Ba4Nb2O9 [P63/m] / HSE06 (remark: without LO-TO splitting) / highest-frequency Γ mode without LO–TO splitting 809 cm⁻¹
Na4TiO4 [P-1] / HSE06 (remark: without LO-TO splitting) / highest-frequency Γ mode without LO–TO splitting 779 cm⁻¹
Ba2SmInSe5 [Cmc21] / r2SCAN+rVV10 (remark: without LO-TO splitting) / highest-frequency Γ mode without LO–TO splitting 247 cm⁻¹
brownmillerite Ca2FeAlO5 / r2SCAN+U (remark: without LO-TO splitting) / highest-frequency Γ mode without LO–TO splitting 805 cm⁻¹
Li3Nb3TeO12 [R3] / r2SCAN (remark: without LO-TO splitting) / highest-frequency Γ mode without LO–TO splitting 908 cm⁻¹
Li3Zn2SbO6 [C2/m] / r2SCANh (remark: without LO-TO splitting) / highest-frequency Γ mode without LO–TO splitting 653 cm⁻¹
Mg3Nb2O8 [C2/c] / r2SCAN+U (remark: without LO-TO splitting) / highest-frequency Γ mode without LO–TO splitting 886 cm⁻¹
Mn2TiO4 [Imma] / r2SCAN+U (remark: without LO-TO splitting) / highest-frequency Γ mode without LO–TO splitting 654 cm⁻¹
YAgF4 [P4/mmm] / PBE0 (remark: without LO-TO splitting) / highest-frequency Γ mode without LO–TO splitting 420 cm⁻¹
HfSiO4 [I41/amd] / r2SCAN0 (remark: without LO-TO splitting) / highest-frequency Γ mode without LO–TO splitting 1055 cm⁻¹; vs experiment: highest zone-centre phonon = 1022 cm⁻¹ (powder, Raman spectroscopy)
thortveitite-type Lu2Si2O7 / HSE06 (remark: without LO-TO splitting) / highest-frequency Γ mode without LO–TO splitting 1107 cm⁻¹
Ca2Pd3O8 [C2/m] / r2SCAN (remark: without LO-TO splitting) / highest-frequency Γ mode without LO–TO splitting 638 cm⁻¹
TlFeMo2O8 [Pnma] / r2SCAN+U (remark: without LO-TO splitting) / highest-frequency Γ mode without LO–TO splitting 970 cm⁻¹
Sc2GeS4 [Pnma] / HSE06 (remark: without LO-TO splitting) / highest-frequency Γ mode without LO–TO splitting 381 cm⁻¹
AcSiS3 [P21/c] / r2SCANh (remark: without LO-TO splitting) / highest-frequency Γ mode without LO–TO splitting 601 cm⁻¹
In2V2O7 [Fd-3m] / r2SCAN+U (remark: without LO-TO splitting) / highest-frequency Γ mode without LO–TO splitting 780 cm⁻¹
Cu2ZnIn2S5 [Cm] / r2SCAN (remark: without LO-TO splitting) / highest-frequency Γ mode without LO–TO splitting 351 cm⁻¹
MgZnO2 [P3m1] / HSE06 (remark: without LO-TO splitting) / highest-frequency Γ mode without LO–TO splitting 548 cm⁻¹
Mg2CdS3 [Cmc21] / r2SCAN (remark: without LO-TO splitting) / highest-frequency Γ mode without LO–TO splitting 348 cm⁻¹
BaNb2O6 [Pmma] / r2SCANh (remark: without LO-TO splitting) / highest-frequency Γ mode without LO–TO splitting 856 cm⁻¹
MgZn2P2 [P-3m1] / r2SCAN (remark: without LO-TO splitting) / highest-frequency Γ mode without LO–TO splitting 302 cm⁻¹
Zn3MnFe8O16 [P-4m2] / r2SCAN+U (remark: without LO-TO splitting) / highest-frequency Γ mode without LO–TO splitting 657 cm⁻¹
forsterite (Mg2SiO4) / r2SCANh (remark: without LO-TO splitting) / highest-frequency Γ mode without LO–TO splitting 998 cm⁻¹; vs experiment: highest zone-centre phonon = 975 cm⁻¹ (293 K, polarized Raman spectroscopy)
Na2LiMn(CO3)(PO4) [P1] / r2SCAN+U (remark: without LO-TO splitting) / highest-frequency Γ mode without LO–TO splitting 1508 cm⁻¹